Calculated properties

## cubic neon (Fm-3m)
r²SCAN+D4 results
mean electron mass: 0.76 m_e
measured: Ne (solid, Fm-3m): electron mass = 0.5 m_e (from Wannier series of methyl iodide impurity, impurity absorption spectra)

## monoclinic ScCuS2O8 (C2/m)
r2SCAN results
remark: doubtful: two programs disagree under PBEsol
mean electron mass: 2.53 m_e

## HCl (Pnma)
HSE06+D3 results
mean electron mass: 0.49 m_e

## triclinic ordered Ba2GeN2BrI0.5Cl0.5 (P1)
PBEsol results
mean electron mass: 0.42 m_e

## GeH3Cl (Cmc21), +2% biaxial strain in the (001) plane, other dimensions held
LDA results
mean electron mass: 0.57 m_e

## monoclinic InAl3BN5 (Cm)
r2SCAN results
mean electron mass: 0.35 m_e

## triclinic ZnAs2F12 (P-1), under 3 GPa
rev-vdW-DF2 results
mean electron mass: 0.74 m_e

## rhombohedral ordered MgS0.25Te0.75 (R3m)
rMS-RPBEl results
mean electron mass: 0.26 m_e

## monoclinic ordered Na0.5Li0.5VSe1.5S0.5 (C2/m), -1.5% (001) biaxial strain
PBEsol results
remark: doubtful: the gap is so narrow that the bands may be inverted
mean electron mass: 0.85 m_e

## monoclinic C6H5AsO3 (P21/m), under 1 GPa
r²SCAN+D3(BJ) results
remark: doubtful: two programs disagree under rVV10
mean electron mass: 1.86 m_e

## Cs2HgTe2 (C2/m)
mTASK results
remark: doubtful
mean electron mass: 0.65 m_e

## rhombohedral Be2Zn5Se2Te5 (R3m)
PBEsol results
mean electron mass: 0.14 m_e

## In2PbCl2Br2 (C2/m), +1.2% biaxial strain in the (001) plane
LDA results
mean electron mass: 0.54 m_e

## Ba2Sc2O5 (P4/mmm)
r2SCAN results
mean electron mass: 0.73 m_e

## hexagonal zinc telluride (P6422), under 4 GPa
GLLB-SC results
mean electron mass: 0.23 m_e
measured: ZnTe (F-43m) at ambient pressure: electron mass = 0.13 m_e

## MgZn2Cl6 (C2/m)
LDA results
mean electron mass: 0.39 m_e

## rhombohedral SrMgSn2O6 (R3), same cell size and shape as MgCdSn2O6
PBEsol results
mean electron mass: 0.31 m_e

## Sr8RuPtO12 (R-3)
r2SCAN results
remark: doubtful
mean electron mass: 3.75 m_e

## tetragonal Cs2AlH5 (P4/mmm)
LDA results
mean electron mass: 0.51 m_e

## akimotoite (magnesium metasilicate), uniaxial strain ∥ [1-100]: -3%
HSE06 results
mean electron mass: 0.40 m_e

## trigonal Hf2CN4 (P-3m1)
HSE06 results
mean electron mass: 0.89 m_e

## tetragonal bismuth orthotantalate (I41/amd)
r2SCAN results
mean electron mass: 0.51 m_e

## C6H6IAs (P21/m)
rVV10 results
mean electron mass: 1.19 m_e

## monoclinic ordered In0.1Ga0.1Al0.8As0.4P0.6 (Pm), +0.75% (001) biaxial strain
PBEsol results
remark: doubtful
mean electron mass: 0.34 m_e